Calculated properties

With rev-vdW-DF2, we obtain for In3PAs2(100) surface in I-4m2 (8.5-Å-thick slab) an E_vac − E_CBM of 4.12 eV. Calculations on the (10-10) surface plane of HgS (mercury(II) sulfide) in P63mc (3.7-Å-thick slab) with DFT-PBE yield an average nearest-neighbour interatomic distance of 2.492 Å, a separation of the film's two opposite outermost atomic planes of 2.287 Å and a minimum distance between any two atoms of 2.490 Å. Calculations on a sheet of Mo3S4Se2 with r2SCAN+D3(BJ) (remark: doubtful) yield an E_vac − E_CBM of 3.98 eV. With optB88-vdW, we obtain for a neutral N vacancy (site 1 of 3) in Hf3Zr2N5 in R-3m (30-atom cell) a density of states within about 0.4 eV of the Fermi energy of 0.321 states/eV per atom. Calculations on the (110) surface plane of CdO (cadmium monoxide) in Fm-3m (6.7-Å-thick slab) with DFT-PBEsol (remark: doubtful) yield a density of states within about 0.2 eV of the Fermi energy of 0.145 states/eV per atom. Calculations on the (10-10) surface of TiPdGe in P-62m (15.4 Å film) with DFT-PBE yield a density of states within about 0.2 eV of the Fermi energy of 0.768 states/eV per atom. With DFT-PBEsol, we obtain for the (100) surface of Pb5Se4Te in C2/m (12.6 Å film) a VBM depth below vacuum of 4.61 eV. Calculations on CdZnSe2 in P3m1 with DFT-r2SCAN yield an a of 4.156 Å and a lattice parameter c of 13.77 Å. Calculations on VCo2Ni in R-3m with LAK (remark: doubtful) yield a density of states within about 0.4 eV of the Fermi energy of 0.603 states/eV per atom, a spin polarisation near the Fermi level of -44.10 % and a largest atomic spin magnetic moment of 1.388 Bohr magnetons. Calculations on the (110) surface of TiAu2 in I4/mmm (4.8 Å film) with DFT-PBEsol yield a magnetic moment of 0.00 μ_B/atom. With DFT-r2SCAN, we obtain for NiSiAs(110) surface in F-43m (9.9-Å-thick slab) (remark: doubtful: it includes the strain energy of another functional's geometry) a surface formation energy of 0.55 J/m2. With DFT-r2SCAN, we obtain for Ba2S3(110) surface in I41md (6.2-Å-thick slab) a surface formation energy of 0.53 J/m2. With DFT-PBEsol, we obtain for the (100) surface plane of HfTiO4 (hafnium titanate) in P-421m (4.8-Å-thick slab) an E_vac − E_CBM of 4.33 eV. Calculations on YTaO4 (yttrium orthotantalate) in P21 with DFT-PBEsol yield a formation energy of -3.28 eV/atom. As measured, YTaO4 (M' monoclinic, P2/c) has a formation enthalpy of -3.571 eV/atom (powder, 298 K, oxide melt solution calorimetry with literature oxide enthalpies). With SevenNet-l3i5 (machine-learned potential), we obtain for F-site H (HF) in rock-salt lithium fluoride (substitution level 1/27) an energy of substitution of 5.34 eV. With PW91, we obtain for TaNbC2(11-20) surface in P-6m2 (9.1-Å-thick slab) a computed band gap Eg of 0.00 eV. With DFT-PBE, we obtain for Hf-site Pb (PbHf) in HfZrTi2N4 in P2/m (substitution level 1/4) a density of states within about 0.4 eV of the Fermi energy of 0.399 states/eV per atom. Calculations on Sc3AlInN5 in Cm with DFT-PBEsol yield a computed band gap Eg of 1.17 eV. With PET-OMAD-S (machine-learned potential), we obtain for AlIn3Sb4 in P-43m an atomic volume of 33.1 Å3/atom. Calculations on PbSnSe2 in P4/nmm with DFT-PBE yield an atomic volume of 29.0 Å3/atom. Calculations on Ga2AlAs3 in Cm with PBE+D3(BJ) (remark: doubtful: it includes the strain energy of another functional's geometry) yield a formation energy of -0.36 eV/atom. Calculations on bcc elemental potassium(110) surface (18.7-Å-thick slab) with WC (remark: doubtful: it includes the strain energy of another functional's geometry) yield a surface formation energy of 0.11 J/m2. In the lab, K (Im-3m) shows a mean surface energy of 0.12 J/m². Calculations on Si-site In (InSi) in beta-tungsten silicide (substitution level 1/18) with WC (remark: doubtful: it includes the strain energy of another functional's geometry) yield an energy of substitution of 2.12 eV. With DFT-PBE, we obtain for the (10-10) surface of Zn3SSe2 in P63mc (3.4 Å film) an E_vac − E_CBM of 3.45 eV.